Computed values

Compound & Space group & Case & Method & Calculated lowest direct bandgap [eV] & expt. \\
\hline
In$_2$GaAl$_2$P$_5$(11$\bar{2}$0) & No. 160 & d$_{slab}$ = 8.0 Å & r2SCAN0 & 3.205 & - \\
GaAl$_2$PAs$_2$(010) & No. 44 & d$_{slab}$ = 6.0 Å & AM05 & 0.645 & - \\
Bi$_3$SbTe$_6$ & No. 6 & 2D sheet, 1 monolayer & DFT-LDA & 1.096 & - \\
thallium gallium telluride (TlGaTe$_2$) & No. 140 & (101) surface, d$_{slab}$ = 10.5 Å & HSE06@PBE & 1.378 & - \\
bismuth telluride (Bi$_2$Te$_3$) & No. 166 & - & HSE & 0.560 & smallest direct gap = 0.18 eV \\
Mo$_4$S$_5$SeTe$_2$ & No. 8 & - & PBE0@PBE & 2.110 & - \\
RbF & - & (001) film, about 11 Å thick, with Ag for the outermost Rb & r²SCAN & 3.005 & - \\
γ-tellurium dioxide(010) & - & d$_{slab}$ = 7.7 Å & HSE06@PBE & 4.457 & bulk TeO2 (alpha-TeO2 (paratellurite), P41212): smallest direct gap = 3.79 eV (powder, diffuse reflectance spectroscopy) \\
hexagonal lanthanum oxide(11$\bar{2}$0) & - & d$_{slab}$ = 9.8 Å & HSE06@PBE & 4.056 & La2O3 (C-form, Ia-3): optical gap = 5.6 eV (film, onset of strong absorption, UV absorption edge) \\
InGaSe2 & P63mc & sheet, 2 layers & HSE06@PBE & 1.761 & - \\
ordered Sn$_{0.5}$Ge$_{0.5}$Te(110) & No. 123 & d$_{slab}$ = 12.2 Å & GGA-PBEsol & 0.480 & - \\
diamond (carbon) & - & (111) surface, H-terminated 4.1 Å slab & PBE0@PBE & 4.523 & bulk C (diamond, Fd-3m): smallest direct gap = 7.3 eV (298 K) \\